* PtSSe (C2/m), -0.8% biaxial strain in the (001) plane: DFT-LDA atomic volume 18.0 Å3/atom
* Mg4OSe3 (R3m): DFT (PBE) frequency of the lowest Γ-point optical mode (negative values denote imaginary frequencies) -82.47 cm-1
* hcp elemental ruthenium, +3.38% shear strain between [0001] and [1-100]: DFT (PBE) electronic DOS in a window of about ±0.2 eV centered on the Fermi energy 0.831 states/eV per atom, Fermi-surface average of v_F 6.687 10⁵ m/s, elastic strain energy 9.062 meV atom⁻¹, shear stress σ_s 6.209 GPa
* europium gallium selenide EuGa2Se4 (Cccm): PBE+U largest on-site spin moment 6.740 μB
* AlGaPSb (R3m), -1% biaxial strain in the (0001) plane: DFT (PBE) elastic strain energy 2.326 meV atom⁻¹, ⟨σ_∥⟩ (tension positive) -1.443 GPa
* FePt2Al (P4/mmm): DFT (PBE) E_f -0.56 eV atom⁻¹
* Sn3C2Ge (I-4m2): DFT (PBEsol) (remark: doubtful) electronic DOS in a window of about ±0.2 eV centered on the Fermi energy 0.108 states/eV per atom
* cubic SrTiO3 (Pm-3m): r2SCAN meta-GGA effective mass of electrons 0.60 m_e; vs observed: electron mass 1.8 mₑ (roughly, a density-of-states mass, at light doping, below 9 K, from the electronic specific heat, on Nb-doped single crystals)
* Au2Ni3Sb2 (Cm): MACE-MPA-0 (machine-learned potential) E_f -0.08 eV atom⁻¹
* CsCl-type RuSc, +2% biaxial strain in the (111) plane: DFT (PBEsol) electronic DOS in a window of about ±0.2 eV centered on the Fermi energy 0.925 states/eV per atom, Fermi-surface average of v_F 5.094 10⁵ m/s, elastic strain energy 8.118 meV atom⁻¹, ⟨σ_∥⟩ (tension positive) 4.130 GPa
* sodium manganese cobalt arsenide Na2MnCoAs2 (P-4m2): DFT (PBE) (remark: doubtful) net magnetic moment μ 0.31 μB/atom
* orthorhombic lanthanum indium oxide, +1% biaxial strain in the (001) plane: PET-MAD-S 1.6 (machine-learned potential) elastic strain energy 1.878 meV atom⁻¹, ⟨σ_∥⟩ (tension positive) 2.122 GPa